{"formula": "ZnI₂O₆", "sg": "#4", "case": "(001) in-plane biaxial strain of +1.5%", "xc": "r2SCAN meta-GGA", "mean atomic volume [A^3/atom]": 15.0}
{"formula": "CdHgZnSe₃", "sg": "#156", "xc": "PET-OMat-S+D3(BJ) (machine-learned potential)", "mean atomic volume [A^3/atom]": 26.9}
{"formula": "Ru₃Si", "sg": "#225", "xc": "PET-OMat-S (machine-learned potential)", "ΔE_f [eV per atom]": 0.05}
{"formula": "titanium dioxide", "sg": "#154", "xc": "PET-OMat-S (machine-learned potential)", "mean atomic volume [A^3/atom]": 20.2, "experiment": "TiO2 (P42/mnm): volume 10.39 Å³/atom (300 K, diffraction)"}
{"formula": "gold(I) iodide", "sg": "#138", "xc": "PBE+D3(BJ)", "remark": "without LO-TO splitting", "maximum zone-center phonon frequency (no LO-TO splitting) [cm-1]": 199}
{"formula": "SnGeSb₄Te₈", "sg": "#8", "case": "uniaxial strain ε = +2% along [001]", "xc": "DFT (PBE)", "calculated bandgap [eV]": 0.16}
{"formula": "MgGe₂Sn₃O₆", "sg": "#99", "xc": "rev-vdW-DF2", "mean atomic volume [A^3/atom]": 16.8}
{"formula": "MgZnSi₂O₆", "sg": "#146", "case": "uniaxial strain ε = -1.2% along [11-20]", "xc": "PET-OMAD-S (machine-learned potential)", "strain energy E_s [meV atom⁻¹]": 1.408, "uniaxial stress σ (positive in tension) [GPa]": -4.206}
{"formula": "Cs₂TlNiF₆", "sg": "#225", "case": "at a pressure of 15 GPa", "xc": "r2SCAN meta-GGA", "calculated bandgap [eV]": 0.00}
{"formula": "In2SeS", "sg": "P-6m2", "xc": "r2SCAN meta-GGA", "harmonic mean of the directional hole effective masses [m_0]": 0.244}
{"formula": "HfSe2", "sg": "P63/mmc", "xc": "rVV10", "remark": "doubtful: it includes the strain energy of another functional's geometry", "E − E_1T [meV atom⁻¹]": 181.4}
{"formula": "Ba₂ZrTiO₆", "sg": "#99", "xc": "DFT (PBE)", "mean atomic volume [A^3/atom]": 14.2}
{"formula": "In₃GaPAs₃", "sg": "#25", "case": "(001) in-plane biaxial strain of -2%", "xc": "DFT (PBEsol)", "lattice parameter a [angstrom]": 4.104, "cell length b [angstrom]": 8.231, "c-axis length [angstrom]": 6.060, "ρ [g/cc]": 5.435, "mean NN distance [angstrom]": 2.489, "smallest first-neighbour distance of indium [angstrom]": 2.527}
{"formula": "NbAg", "sg": "Pmma", "xc": "PET-OMAD-S (machine-learned potential)", "ΔE_f [eV per atom]": 0.29}
{"formula": "PbI2", "case": "sheet, +2% biaxial strain in its plane", "xc": "CHGNet 0.3.0 (machine-learned potential)", "frequency of the lowest Γ-point optical mode (negative values denote imaginary frequencies) [cm-1]": 21.97}
{"formula": "Mn₂FeNi", "sg": "#99", "xc": "revPBE", "remark": "doubtful", "calculated bandgap [eV]": 0.00}